Simulation summary

ZrNi4Ga (F-43m), neutral Ga vacancy, 24-atom cell, from the pure elements
functional: GGA-PBEsol
defect formation energy: 2.05 eV

Ba$_2$Au$_2$Sn intermetallic (Immm, No. 71), (100) surface, 9.5 Å thick layer
functional: GGA-PBEsol
remark: doubtful
mean density of states in a window of roughly ±0.2 eV centred on E$_F$: 0.526 states/eV per atom

Hf$_3$ZrRu$_4$Co$_{16}$ intermetallic (P$\bar{4}$3m, No. 215)
functional: r²SCAN
mean density of states in a window of roughly ±0.4 eV centred on E$_F$: 0.986 states/eV per atom
spin polarization around the Fermi energy: -55.21 %
maximum local spin moment: 1.768 μB
mixing energy relative to ZrRuCo$_4$ and HfRuCo$_4$ in the F$\bar{4}$3m structure: 0.181 meV per atom

Pt$_2$CuAl$_6$ intermetallic (Immm, No. 71), Pt$_{\mathrm{Cu}}^{0}$, 36 atoms per supercell
functional: DFT-LDA
mean density of states in a window of roughly ±0.4 eV centred on E$_F$: 0.392 states/eV per atom

ZrTa$_2$SiC$_4$ (P3m1, No. 156), Hf$_{\mathrm{Zr}}$, on 1 of 4 sublattice sites
functional: HSE
mean density of states in a window of roughly ±0.4 eV centred on E$_F$: 0.349 states/eV per atom

PtIn$_5$ intermetallic (I4/mcm, No. 140), (110) surface, 7.0 Å thick layer
functional: r²SCAN
mean density of states in a window of roughly ±0.2 eV centred on E$_F$: 0.442 states/eV per atom

PbHfO3 (C2/m), (110) surface, 3.7 Å film
functional: PET-MAD-S 1.6 (machine-learned potential)
surface energy: 0.53 J/m²

ZrCd$_3$ intermetallic (Pm$\bar{3}$m, No. 221), C$_{\mathrm{i}}^{0}$, cadmium-rich, 32 atoms/cell
functional: r2SCAN+D3(BJ)-ATM
defect formation energy: 0.24 eV

TiCo$_2$Al intermetallic (Imm2, No. 44)
functional: GGA-PBEsol
remark: without LO-TO splitting
top zone-centre optical mode: 395 cm^-1

Ti$_2$MoCo$_6$Ni$_3$ intermetallic (R3m, No. 160)
functional: GGA-PBEsol
mean density of states in a window of roughly ±0.4 eV centred on E$_F$: 0.978 states/eV per atom

gadolinium iron boride GdFe$_2$B$_2$ (I4/mmm, No. 139), (101) surface, 6.7 Å thick layer
functional: SevenNet-0 (machine-learned potential)
surface energy: 1.85 J/m²

Ti$_3$Pd$_4$In$_2$ intermetallic (P$\bar{3}$m1, No. 164)
functional: r2SCAN+D3(BJ)
V/N: 16.2 Å3/atom

Ga$_4$TeSe$_2$S (Pm, No. 6)
functional: rev-vdW-DF2
bulk modulus B: 28 GPa

In3Te4 (P-43m), Pb substituting for In, 1 in 12
functional: GGA-PBEsol
substitution energy E$_{sub}$: -0.04 eV

CaNbRh2 (P4/mmm), (110) surface, 11.1 Å film
functional: MACE-MPA-0 (machine-learned potential)
surface energy: 1.12 J/m²

TaW$_5$Mo$_6$ intermetallic (Immm, No. 71), W$_{\mathrm{Mo}}^{0}$ (next to 2 Ta and 6 W), vs. pure elements, 24 atoms/cell
functional: r2SCAN+SOC
remark: doubtful: it includes the strain energy of another functional's geometry
defect formation energy: 0.08 eV

Ga3TeSeS (Cm), sheet, 1 layer
functional: rVV10
cleavage energy: 0.31 J/m²

Ti7WCu8 (Amm2), neutral Ti vacancy (site 5 of 5), 32-atom cell, from the pure elements
functional: r2SCAN+SOC
remark: doubtful: it includes the strain energy of another functional's geometry
defect formation energy: 2.81 eV

MgTiSiO5 (P1), Cu substituting for Mg (site 2 of 2), 1 in 4
functional: HSE
calculated HOMO-LUMO gap: 3.885 eV
total magnetization of the cell: 1 μB
maximum local spin moment: 0.757 μB

yttrium gallium antimonide YGa$_2$Sb (P4/mmm, No. 123), Al$_{\mathrm{Sb}}$, on 1 of 8 sublattice sites
functional: r²SCAN
length of lattice vector a: 4.495 Å
cell length c: 4.282 Å
average distance from the dopant site to its 12 nearest neighbors: 3.007 Å
volume change per atom: -1.440 %

vanadium germanide VGe$_2$ (I4/mmm, No. 139), (100) surface, 6.5 Å thick layer
functional: r²SCAN
surface energy: 1.77 J/m²

MgAgSn intermetallic (F$\bar{4}$3m, No. 216)
functional: MS-B86bl
calculated bandgap: 0.00 eV

strontium zinc oxide SrZnO$_2$ (Pnma, No. 62), (010) surface, 6.6 Å thick layer
functional: HSE12
calculated bandgap: 3.58 eV
lab value: SrZnO2 (Pnma): band gap 3.95 eV (nanostructure, optical absorption edge)

TiW intermetallic (R3, No. 146), Nb$_{\mathrm{Ti}}$ (12-fold site), on 1 of 16 sublattice sites
functional: r2SCAN+rVV10
substitution energy E$_{sub}$: 0.36 eV